Calculated properties

Calculations on Ga3P2Sb (I-4m2) (-4.5% biaxial strain in the (110) plane) with HSE06@PBE yield a calculated minimum direct band gap of 0.912 eV. Measurements on Ga3P2Sb (alloy, F-43m) find a band gap of 1.7 eV (film, spectroscopic ellipsometry).
Calculations on NbTaK2O6 (No. 123) with HSE06@PBE yield a calculated minimum direct band gap of 3.860 eV.
With DFT (PBEsol), we obtain for ZnGaScO4 (No. 160) (on the lattice of InGaZnO4) a calculated minimum direct band gap of 2.202 eV.
With HSE06 hybrid DFT, we obtain for BaCsClI2 (No. 47) (on the lattice of CsPbClI2) a calculated minimum direct band gap of 4.076 eV.
Calculations on bismuth niobate (BiNbO4) (No. 65) with PBE0 yield a calculated minimum direct band gap of 2.998 eV. Experiment gives BiNbO4 (P-1) a band gap of 3.36 eV (powder, diffuse reflectance).
Calculations on Pb2SnTiO6 (P4mm) with PBE0 yield a calculated minimum direct band gap of 4.057 eV.
Calculations on Cu2BaSe2 (No. 139) with HSE06 hybrid DFT yield a calculated minimum direct band gap of 1.114 eV. Experiment gives Cu2BaSe2 (Pnma) a band gap of 1.63 eV (diffuse reflectance).
With PBE+D3, we obtain for Zn3HgS4 (No. 6) (at 6 GPa) a calculated minimum direct band gap of 1.545 eV.
With PBEsol0, we obtain for SnSi2 (No. 156) a calculated minimum direct band gap of 1.124 eV.
With HSE06 hybrid DFT, we obtain for bismuth scandate (BiScO3) (No. 167) a calculated minimum direct band gap of 3.024 eV.
With DFT-LDA, we obtain for HfGeSi2O8 (P3m1) a calculated minimum direct band gap of 4.048 eV.
With DFT (PBEsol), we obtain for α-lithium antimonide a calculated minimum direct band gap of 1.837 eV. In experiments on Li3Sb (Fm-3m), the smallest direct gap is 3.1 eV (film, optical).
Calculations on Sn2GeSi3N8 (Pm) (-3% biaxial strain in the (001) plane) with HSE06@PBE yield a calculated minimum direct band gap of 3.335 eV.
With HSE06@PBE, we obtain for AlGa3N4 (No. 156) a calculated minimum direct band gap of 3.662 eV. Measurements on AlGa3N4 (alloy, P63mc) find a band gap of 3.95 eV (film, 106 nm, 300 K, spectroscopic ellipsometry).
Calculations on o-hafnia (No. 29) with r2SCAN meta-GGA yield a calculated minimum direct band gap of 5.100 eV. As measured, HfO2 (monoclinic, P21/c) has a smallest direct gap of 5.61 eV (powder, 300 K, diffuse reflectance).
Calculations on 2H-germanium (+1.2% biaxial strain in the (0001) plane) with HSE06 hybrid DFT yield a calculated minimum direct band gap of 0.172 eV.
With PBE0@PBE, we obtain for a two-dimensional crystal of GaInTe2 a calculated minimum direct band gap of 2.751 eV.
With r2SCAN meta-GGA, we obtain for InGa4N5 (No. 166) (on the lattice of Sc4InN5) (remark: doubtful: the gap is so narrow that the bands may be crossed or inverted) a calculated minimum direct band gap of 0.527 eV. Measurements on In0.20Ga0.80N (alloy, P63mc) find a band gap of 2.4 eV (film, 298 K, n-type, corrected for Fermi energy using interpolated electron mass, resonant Raman scattering).
Calculations on LiBiO3 (R-3) with GW (G0W0@PBEsol) yield a calculated minimum direct band gap of 2.364 eV. When LiBiO3 (Pccn) is measured, the optical gap is 1.7 eV (diffuse reflectance).
With HSE06@PBE, we obtain for a two-dimensional crystal of Hf2S3Se (+3% uniaxial strain in its plane, at right angles to a shortest lattice vector) a calculated minimum direct band gap of 1.908 eV.
Calculations on CaPbTi2O6 (Pmm2) (at 2.5 GPa) with DFT (PBE) yield a calculated minimum direct band gap of 2.772 eV.
With DFT (PBEsol), we obtain for AlInSb2 (No. 156) (+1.2% biaxial strain in the (0001) plane) (remark: doubtful: the gap is so narrow that the bands may be crossed or inverted) a calculated minimum direct band gap of 0.080 eV.
Calculations on a two-dimensional crystal of BiSb3Te6 with DFT (PBE) yield a calculated minimum direct band gap of 0.963 eV.
With PBEsol+D3(BJ), we obtain for SnGeO4 (No. 65) (+2% biaxial strain in the (001) plane, other dimensions held) (remark: doubtful: the gap is so narrow that the bands may be crossed or inverted) a calculated minimum direct band gap of 0.115 eV.